{"compound": "trigonal Pd3TeO6", "space_group": "P-3m1", "method": "HSE06+D3", "calculated band gap [eV]": 2.21}
{"compound": "Li6TeO6", "space_group": "R-3", "method": "GGA-PBE", "calculated band gap [eV]": 3.24}
{"compound": "rhombohedral CsCuF6", "space_group": "R-3m", "method": "HSE06", "calculated band gap [eV]": 2.91}
{"compound": "monoclinic Rb2HfO3", "space_group": "C2/m", "method": "HSE06", "calculated band gap [eV]": 5.06}
{"compound": "LiFeAlH6", "space_group": "P6322", "method": "HSE06", "calculated band gap [eV]": 4.13}
{"compound": "tetragonal Rb2S", "space_group": "P4_2/mnm", "method": "r²SCAN+rVV10", "calculated band gap [eV]": 1.46}
{"compound": "Fr2NaAcCl6", "space_group": "P-3m1", "method": "HSE06", "calculated band gap [eV]": 5.96}
{"compound": "Mn2TlP2", "space_group": "I4/mmm", "method": "r²SCAN", "calculated band gap [eV]": 0.00}
{"compound": "hexagonal Ho3RhAu2Cd3", "space_group": "P-62m", "method": "r²SCAN", "remark": "4f levels left out", "calculated band gap [eV]": 0.00}
{"compound": "tetragonal Cu4TiS4", "space_group": "I-42m", "method": "DD-r²SCANH with spin-orbit coupling", "calculated band gap [eV]": 2.36}
{"compound": "hexagonal KHgSb", "space_group": "P6_3/mmc", "expt.": "band gap 0.2 eV (roughly, an indirect gap, at 10 K, by angle-resolved photoemission, on a single crystal)", "method": "HSE06", "calculated band gap [eV]": 0.00}
{"compound": "trigonal Rb2TiF6", "space_group": "P-3m1", "method": "r²SCAN+U", "calculated band gap [eV]": 5.62}
{"compound": "NaCl-type MgTe", "expt.": "MgTe (phase not stated): band gap 3.6 eV", "method": "HSE06", "calculated band gap [eV]": 1.08}
{"compound": "KReO4", "space_group": "I41/a", "method": "HSE06", "calculated band gap [eV]": 5.87}
{"compound": "triclinic SrPtSc2S6", "space_group": "P-1", "method": "r²SCAN+rVV10", "calculated band gap [eV]": 1.33}
{"compound": "monoclinic Rb3NiCl5", "space_group": "C2/m", "method": "r²SCAN+U", "calculated band gap [eV]": 2.86}
{"compound": "RbAgHfTe3", "space_group": "P21/m", "method": "HSE06", "calculated band gap [eV]": 0.75}
{"compound": "tetragonal Nb2Co2GaSb", "space_group": "P-4m2", "method": "HSE06", "calculated band gap [eV]": 0.71}
{"compound": "trigonal GeS2Br6F6", "space_group": "P-3", "method": "r²SCAN+D4", "calculated band gap [eV]": 2.49}
{"compound": "orthorhombic Nb2V3Si3B", "space_group": "Cmcm", "method": "r²SCAN", "calculated band gap [eV]": 0.00}
{"compound": "monoclinic AgHg2InS4", "space_group": "Cm", "method": "HSE06", "calculated band gap [eV]": 0.67}
{"compound": "Li2Mg", "space_group": "I4/mmm", "method": "r²SCAN", "calculated band gap [eV]": 0.00}
{"compound": "monoclinic Fe2UO6", "space_group": "P2_1", "method": "r²SCAN", "calculated band gap [eV]": 1.23}
{"compound": "rhombohedral Si2P3H5", "space_group": "R3", "method": "HSE06", "calculated band gap [eV]": 4.27}